- Ru₂PtNi (Pmmm, no. 47), (1 1 0) facet, 6.5 Å slab: optB86b-vdW vacuum work function 5.4 eV
- Co₃Al₄ (C2/m, no. 12), (0 0 1) facet, 9.0 Å slab: PBEsol vacuum work function 4.3 eV
- face-centered cubic metallic rhodium, (1 1 1) facet, 19.7 Å slab: PBEsol vacuum work function 5.3 eV [experimental value: work function = 5.6 eV ((111) face)]
- NiAs-type SnCu (P63/mmc), (10-10) surface, 10.6 Å film: WC vacuum work function 4.3 eV
- ordered PtS₀.₅Te₀.₅, two-dimensional structure: LDA (remark: doubtful) vacuum work function 4.9 eV
- PtPdSi₂ (Pmn2₁, no. 31), (0 1 0) facet, 5.6 Å slab: PBE vacuum work function 4.9 eV
- α-ThSi2-type strontium disilicide, (1 0 0) facet, 8.8 Å slab: PBEsol vacuum work function 3.2 eV
- Ge₄SiC₃ (P3m1, no. 156), (112̄0) facet, 8.4 Å slab: PBE vacuum work function 4.5 eV
- TiRuO₄ (P4̄2₁m, no. 113), (1 0 0) facet, 9.3 Å slab: PBE vacuum work function 6.3 eV
- C, sheet: PBE (remark: doubtful) vacuum work function 4.2 eV
- ordered Sc₀.₅In₀.₅N (C2/m, no. 12), (0 1 0) facet, 4.8 Å slab: PBEsol vacuum work function 4.1 eV
- elemental antimony, film with its surfaces parallel to the (0001) planes, approx. thickness 7 Å, Bi instead of the outermost Sb: PBEsol vacuum work function 3.9 eV